Computed values

Within r²SCAN0, MnPSe3 in C2/m (on the lattice of MnPS3) is found to have a largest atomic spin magnetic moment of 4.439 μ_B. In the lab, unstrained MnPSe3 (R-3) shows an ordered moment of 4.74 μB (for Mn, 4.2 K, neutron powder diffraction).